Task: estimate the DFT-PBEsol result for the (001) surface plane of rock-salt yttrium monosulfide (film thickness 21.8 Å).
Answer: density of states within about 0.2 eV of the Fermi level 0.405 states/eV per atom

Q: What does rVV10 give for a (100) film of InSb (about 12 Å thick, with P for the outermost Sb)?
A: The work function is 4.92 eV.

Task: estimate the DFT-PBE result for C12 Hf2 Si9 Ta1 (P31m) (remark: doubtful).
Answer: density of states within about 0.4 eV of the Fermi level 0.160 states/eV per atom

Q: What does MACE-MPA-0 (machine-learned potential) give for Co6 Ga2 Hf1 Nb1 Ta2 (P3m1)?
A: The bulk modulus is 177 GPa.

Q: What does DFT-PBE give for Ge4 S3 Se5 (C2)?
A: The computed band gap is 1.80 eV.

Q: What does DFT-PBEsol give for Al3 As4 B1 (P3m1)?
A: The volume is 20.5 Å³ per atom.

Task: estimate the DFT-PBEsol result for the (100) surface of MgTa2O6 (P42/mnm) (9.5 Å film).
Answer: mean distance to the nearest neighbour 1.921 Å, distance between the film's outermost nuclei 9.208 Å and shortest distance between two atoms 1.814 Å

Task: estimate the DFT-r2SCAN result for Al6 As8 Ga1 In1 (P1) (remark: doubtful).
Answer: mean electron effective mass 0.33 electron masses

Q: What does DFT (LDA) give for As2 Cu5 P2 Pd1 (Fmm2) (remark: doubtful: it includes the strain energy of another functional's geometry)?
A: The formation energy is 0.05 eV per atom.

Q: What does MACE-MPA-0 (machine-learned potential) give for Ge1 Pt2 Si3 Zr2 (Pm)?
A: The formation energy is -0.64 eV per atom.

Task: estimate the r2SCAN+rVV10 result for 3R-MoS2 (R3m).
Answer: computed smallest direct gap 1.813 eV

Task: estimate the DFT-r2SCAN result for Al1 F8 Sc1 Tl2 (I4/mmm) (remark: doubtful: the cell and its end members may not have kept one structure).
Answer: energy of mixing from TlAlF4 and TlScF4 in the P4/mmm structure -9.232 meV/atom

Q: What does DFT (LDA) give for Be3 Cu1 (C2/m)?
A: The shortest distance between two atoms is 2.164 Å.

Q: What does DFT-PBE give for a neutral Co-site vacancy (4-fold site) in Co7 Ge6 Hf4 (Im-3m) (calculated in a cell of 34 atoms)?
A: The density of states within about 0.4 eV of the Fermi level is 0.533 states/eV per atom.

Task: estimate the DFT-PBE result for the (111) surface plane of α-tungsten (film thickness 10.9 Å).
Answer: computed band gap 0.00 eV
In experiments on bulk W (Im-3m), the band gap is 0 eV (a metal, no gap).

Q: What does DFT-r2SCAN give for a freestanding sheet of Ge1 S1 Se1 (in-plane strain εxx = εyy = -1%) (remark: doubtful)?
A: The ionization potential is 5.82 eV.